Calculated properties

La2NiSnO6 in #14 | PBE (remark: doubtful) | hole effective mass mh* harmonically averaged over directions 1.159 mₑ
Ba2OS in #156, (11-20) surface, 4.6 Å film | PBE | conduction band minimum below the vacuum level 1.66 eV
C in #166, ultrathin sheet, 2 layers | PBE (remark: doubtful) | work function φ 4.33 eV; vs experimental value: C (graphene, P63/mmc): work function = 4.6 eV (monolayer)
HfFe2 in #227, substitutional Zr on the Hf site (Zr_Hf), 25% Zr | PBEsol | length of lattice vector a 6.896 Å | average distance from the dopant site to its 16 nearest neighbors 2.895 Å | relative change in volume per atom 0.404 %